Within SevenNet-l3i5 (machine-learned potential), Sr3InO (Pm-3m) is found to have a bulk modulus B0 of 38 GPa.
the Mn7Nb6(10-11) surface (#166) (4.1 Å thin film) was studied in BEEF-vdW, where its DOS near EF (about ±0.2 eV) equals 1.262 states/eV per atom.
ordered CsZn0.25Cd0.75As (#121) was studied in DFT (PBEsol), where its formation energy per atom equals -0.4 eV atom⁻¹.
The (100) surface of CdVO3 (Pnma) (14.3 Å film) was studied in hybrid DFT (HSE06), where its E_surf equals 0.7 J m⁻².
The neutral tungsten self-interstitial (W_i) in W4YO12 (#139) (34 atoms per supercell, pure elements as reference) was studied in DFT (PBEsol), where its defect formation energy equals 4.7 eV.
Ni2PtRu (#119) was studied in DFT (PBEsol), where its elastic constant C13 equals 215.6 GPa, its elastic constant C33 equals 425.3 GPa, its elastic constant C44 equals 159.7 GPa, its Poisson's ratio (Hill) equals 0.308, its longitudinal sound speed in the polycrystalline material equals 5.630 km/s and its polycrystalline shear wave velocity equals 2.967 km/s.
the Al3FeSc4(110) surface (#123) (6.8 Å thin film) was studied in DFT (r2SCAN), where its DOS near EF (about ±0.2 eV) equals 0.904 states/eV per atom.
Within DFT (r2SCAN), Al3Ga2BSb2As4 (#8) is found to have a density ρ of 4.608 g/cc, a mean NN distance of 2.381 angstrom, a lattice parameter a of 20.99 angstrom, a lattice constant b of 4.032 angstrom, a cell parameter along the c axis of 6.984 angstrom and a cell angle beta (conventional cell) of 109.2 deg.
The (110) surface of YSc2Al (P4mm) (9.4 Å film) was studied in DFT (LDA), where its work function Φ equals 2.8 eV.
the Rh3BSn(100) surface (#140) (11.4 Å thin film) was studied in r²SCAN-L, where its calculated bandgap equals 0.0 eV.
alpha-LaS2 (P21/c) was studied in MACE-MPA-0 (machine-learned potential), where its mean atomic volume equals 23 Å³/atom. Experimentally, LaS2 (Pnma) has a volume of 22.93 Å³/atom (diffraction).
Within MACE-MPA-0 (machine-learned potential), Ru5Y6Mg (#71) is found to have a formation energy per atom of -0.3 eV atom⁻¹.
An atomically thin sheet of Sn3NbS8 (#12) (1 layer thick) was studied in rVV10, where its calculated bandgap equals 0.0 eV.
A neutral iron antisite on the lanthanum site (Fe_La) in FeLa2LiO6 (#148) (40 atoms per supercell, pure elements as reference) was studied in DFT (PBEsol) (remark: not the ground state), where its defect formation energy equals 8.1 eV.
Within DFT (r2SCAN), molybdenum at the gallium position (Mo_Ga) in chalcopyrite copper gallium telluride (1/10 substitution) is found to have a lattice parameter a of 6.025 angstrom, a cell parameter along the c axis of 12.05 angstrom, a mean distance between the dopant and its 4 nearest neighbours of 2.629 angstrom and a relative change in mean atomic volume of 0.079 %.
Within DFT (PBEsol), Al8Cu2Co3 (#65) is found to have a minimum optical phonon frequency ω_min at the Γ point (imaginary modes negative) of 107.4 cm-1.
Within hybrid DFT (HSE06), NiIr8 (#71) is found to have a calculated bandgap of 0.0 eV.
Pt2Al3 (#164) was studied in DFT (r2SCAN), where its mean atomic volume equals 16 Å³/atom.
InHf5 (#123) was studied in DFT (PBEsol), where its elastic constant C33 equals 163.2 GPa, its elastic constant C44 equals 68.04 GPa, its Poisson's ratio (Hill) equals 0.292, its longitudinal sound speed in the polycrystalline material equals 3.647 km/s, its polycrystalline shear wave velocity equals 1.976 km/s and its elastic-constant Debye temperature TD equals 236.1 K.
Co4AgAl5 (P4/mmm) was studied in PET-OMat-S (machine-learned potential), where its Voigt–Reuss–Hill shear modulus equals 77.12 GPa, its modulus of elasticity (Hill average) equals 196.2 GPa, its elastic constant C11 equals 243.1 GPa, its elastic constant C12 equals 99.01 GPa, its elastic constant C13 equals 108.2 GPa and its elastic constant C33 equals 184.5 GPa.
Within DFT (PBEsol), the ZnCo2Si(110) surface (#123) (11.4 Å thin film) is found to have a work function Φ of 4.9 eV.
Manganese at the niobium position (Mn_Nb) in FeNb3Zr2 (#166) (1/12 substitution) was studied in hybrid DFT (HSE06) (remark: doubtful: it relaxed to a cell whose proportions differ from the given one's by over 8%), where its DOS near EF (about ±0.4 eV) equals 0.763 states/eV per atom, its spin polarization near the Fermi level equals 11.92 %, its cell spin magnetic moment equals 4.442 Bohr magnetons and its largest local spin magnetic moment μ_spin equals 3.740 Bohr magnetons.
CoRuMgGe (#216) was studied in DFT (PBEsol), where its minimum optical phonon frequency ω_min at the Γ point (imaginary modes negative) equals 188.4 cm-1.
Within DFT (LDA), a neutral cadmium monovacancy (V_Cd) (site 6 of 6) in Cd6MgSe6Te (#160) (42 atoms per supercell, pure elements as reference) (remark: doubtful: it includes the strain energy of another functional's geometry) is found to have a defect formation energy of 3.6 eV.
Within LAK, Ga substituting for Al (site 2 of 3) in InAl3N2P2 (P3m1) (1 in 12) is found to have a DOS near EF (about ±0.4 eV) of 0.069 states/eV per atom.
Within DFT (r2SCAN), NaTiIrSn (F-43m) is found to have a mean atomic volume of 17 Å³/atom.
Within DFT (r2SCAN), Ag substituting for In in AuIn2 (Fm-3m) (1 in 16) is found to have a DOS near EF (about ±0.4 eV) of 0.325 states/eV per atom.
Within DFT (r2SCAN), Sn4AgPt2 (#166) is found to have a DOS near EF (about ±0.4 eV) of 0.344 states/eV per atom.
the Sc2Si3(100) surface (#43) (6.7 Å thin film) was studied in DFT (PBEsol), where its DOS near EF (about ±0.2 eV) equals 0.519 states/eV per atom.
Within DFT (r2SCAN), the TiCrCN(110) surface (#99) (10.4 Å thin film) (remark: doubtful) is found to have an E_surf of 1.5 J m⁻².
A neutral germanium monovacancy (V_Ge) (site 8 of 11) in ordered Ge0.6875Si0.3125 (#8) (48-atom supercell, Ge-rich conditions) was studied in DFT (r2SCAN) (remark: doubtful: a label or description may not fit the structure that was computed), where its defect formation energy equals 2.8 eV.
AuNiV2 (#123) was studied in HSE12, where its DOS near EF (about ±0.4 eV) equals 0.518 states/eV per atom.